Calculated properties

| formula | space group | case | functional | result | lab value |
|---|---|---|---|---|---|
| GeS | Pnma | on the lattice of GeSe | HSE | computed direct band gap 2.236 eV | unstrained GeS (Pnma): smallest direct gap = 1.6 eV (single crystal, room-temperature absorption) |
| L12 Pt3Mn | Pm-3m | on the lattice of Pt3Zn | MS2 | density of states N(E) averaged over approximately E<sub>F</sub> ± 0.2 eV 0.712 states/eV per atom; degree of spin polarisation around E<sub>F</sub> 22.13 %; highest spin moment of any atom 3.793 μ_B | unstrained Pt3Mn (Cu3Au type, Pm-3m): ordered moment = 3.64 μB (for Mn) |
| Al<sub>3</sub>NO<sub>3</sub> | R-3m, rhombohedral | +1% [0001] uniaxial strain | GGA-PBEsol | cell volume per atom 9 Å3/atom | - |
| RuZrBa<sub>2</sub>O<sub>6</sub> | C2/m, monoclinic | - | revTPSS | magnetization M 0.2 μ_B/atom | - |